Computed values

Formula  Space group  Case  Theory  Remark  Calculated band gap [eV]  experimental value
DyIrSn  P-62m  -  r²SCAN  4f levels left out  0.00  -
thallium gallium aluminum fluoride TlGaAlF7  C2/m  -  r2SCAN+rVV10  -  5.01  -
intermetallic Li3Hg  P4122  -  r²SCAN  -  0.00  -
LaMnNi4  P-6m2  -  r²SCAN  -  0.00  -
thulium ytterbium platinum boride TmYbPt6B2  P4mm  -  PBE  4f levels left out  0.00  -
lutetium copper antimonide Lu3Cu3Sb4  I-43d  -  HSE06  -  0.75  -
potassium chloride K3Cl7  C2/m  -  HSE06  -  3.55  -
LiMgH2(BH4)  P-42m  -  r²SCAN  -  2.65  -
LuN  Fm-3m  -  HSE06  -  0.89  band gap 1.6 eV (rock-salt)
calcium magnesium cadmium phosphide CaMg3Cd2P4  P-3m1  -  HSE06  -  1.80  -
monoclinic Cu2GeS3  Cc  -  HSEsol  -  1.39  band gap 1.65 eV (powder, 295 K, quantum-efficiency edge)
Hf5BAs3  P63/mcm  -  r2SCAN+rVV10  -  0.00  -
cesium actinium copper sulfide CsAc2CuS4  Cmcm  -  r2SCAN+rVV10  -  1.37  -
potassium lithium rhodium bromide K2LiRhBr6  P-3m1  -  HSE06  -  2.84  -
sodium copper telluride NaCuTe  P4/nmm  -  an optimally tuned hybrid with spin-orbit coupling  -  1.97  -
lithium gold iodide LiAuI2  P-42m  -  HSE06  -  2.35  -
Cs3SbSe3  P213  -  HSEsol  -  3.08  -
cesium gold chloride CsAuCl4  C2/c  -  an optimally tuned hybrid with spin-orbit coupling  -  4.53  -
BeBO2F  P-6m2  -  HSE06  -  7.18  -
KFePO4  I-4  -  HSE06  -  4.01  -
monoclinic CaC2-II  -  -  HSE06  -  3.28  -
La3BiO4Cl4  P4mm  -  r2SCAN+D3  -  4.32  -
rubidium oxide Rb2O2  P-62m  -  HSE06  -  3.73  -
intermetallic VOs2Be  Fm-3m  -  r²SCAN  -  0.00  -
La2HgO2S2  P42/nmc  -  HSE06  -  2.66  -
calcium yttrium tin telluride CaY2SnTe2  P-3m1  -  HSE06  -  0.00  -
copper vanadium oxide CuVO3  C2/m  -  r²SCAN  -  0.40  -
Li2CuTaSe4  P-42m  -  HSE06  -  2.77  -
mercury fluoride HgF2  P-6m2  -  HSE06  -  1.85  -
lithium titanium oxide Li4TiO4  P-43m  -  r2SCANh  -  6.10  -
tantalum sulfide Ta5S8  P2/m  without spin polarization  r2SCAN+rVV10  -  0.00  -
potassium iron fluoride KFeF4  Pmm2  -  HSE06  -  3.13  -